* rhombohedral In4GaP3Sb2 in R3m, (11-20) slab, 6.4 Å film: DFT-PBEsol electron affinity 4.62 eV
* orthorhombic Mg3Zr3Tl2 in Amm2: LAK electronic DOS in a window of about ±0.4 eV centered on the Fermi energy 0.643 states/eV per atom
* orthorhombic Bi2Se3 in Pnma: HSE06@PBE calculated E_gap 1.43 eV [expt.: Bi2Se3 (tetradymite, R-3m): band gap = 0.27 eV (298 K)]
* WMoSi4 in P21/m, neutral W vacancy, 24-atom cell: DFT (LDA) electronic DOS in a window of about ±0.4 eV centered on the Fermi energy 0.107 states/eV per atom
* orthorhombic Si2CGe in Pmn21, (100) slab, 8.6 Å film: DFT-PBEsol E_vac − E_VBM 4.74 eV
* vacancy-ordered double perovskite Cs2SnBr6: DFT-r2SCAN E_form -1.57 eV/atom
* ZnIn2S4, neutral Zn monovacancy (V_{Zn}) in a sheet, 28-atom cell: DFT-PBE (remark: doubtful: the moment doesn't fit the electron count, so bands are partly filled on this k-mesh) net spin magnetic moment per cell 1.875 μ_B, maximum local spin moment 0.324 μ_B
* tetragonal ScInN2 in P4/mmm, (110) slab, 9.1 Å film: DFT-HSE06 calculated E_gap 0.96 eV
* InAl3, (0001) film, about 8 Å thick, with Ag for the outermost In: DFT-PBE (remark: doubtful) electronic DOS in a window of about ±0.2 eV centered on the Fermi energy 0.545 states/eV per atom
* FeB2 in Pnma, (100) surface, 4.8 Å film: LAK electron affinity 5.02 eV
* trigonal SbI3, freestanding sheet, 1 layer: PBE+D3(BJ) cleaving energy 0.21 J m⁻²
* pyrite-type CdS2, (001) slab, 15.7 Å film: DFT-PBE (remark: doubtful: the k-points may have missed a band edge, or a crossing of bands) electron affinity 3.74 eV
* monoclinic HfPtS2Te2 in Pm: PET-OMAD-S (machine-learned potential) (remark: doubtful: it includes the strain energy of another functional's geometry) E_form -0.73 eV/atom
* TaIn in Pm-3m: PW91 electronic DOS in a window of about ±0.4 eV centered on the Fermi energy 1.028 states/eV per atom, ΔE_mix vs. Im-3m Ta and Im-3m In 509.7 meV atom⁻¹
* monoclinic ScSb3SeTe5 in Cm, freestanding sheet, 2 layers: PBE+D3(BJ) calculated Eg (direct) 0.422 eV
* rhombohedral Au2In3Sn in R-3m, (10-11) slab, 12.0 Å film: DFT-PBEsol E_vac − EF 4.17 eV
* monoclinic ScAlN2 in Cm: DFT (LDA) calculated E_gap 1.62 eV
* tetragonal CdCl2 in P-4m2: PBEsol+D3(BJ) calculated Eg (direct) 2.726 eV [expt.: CdCl2 (R-3m): band gap = 6.4 eV (single crystal, near-normal-incidence reflectance)]
* tetragonal Ru2Al3 in I4/mmm, (001) slab, 14.3 Å film: optB86b-vdW (remark: doubtful: it includes the strain energy of another functional's geometry) surface formation energy 1.51 J m⁻²
* trigonal ZrV2CN2 in P3m1: rSCAN electronic DOS in a window of about ±0.4 eV centered on the Fermi energy 0.629 states/eV per atom
* tetragonal HfZrO4 in I41/a, (110) slab, 3.5 Å film: HSE06@PBE calculated E_gap 5.52 eV
* monoclinic Sn3Ge2SiN8 in Pm, neutral Sn on the Ge site (Sn_{Ge}) (site 2 of 2), 28-atom cell, from the pure elements: DFT-r2SCAN ΔEf 1.27 eV
* AuCu2 in P-3m1, (11-20) surface, 5.6 Å film: DFT-PBE E_vac − EF 4.65 eV
* cubic SnS2 in Fd-3m, (001) slab, 10.4 Å film: PBE+D3 electron affinity 5.01 eV [expt.: SnS2 (2H polytype, hexagonal layered, P-3m1): electron affinity = 4.16 eV (single crystal, (001) face, 300 K, IPES and XPS secondary electron cut-off)]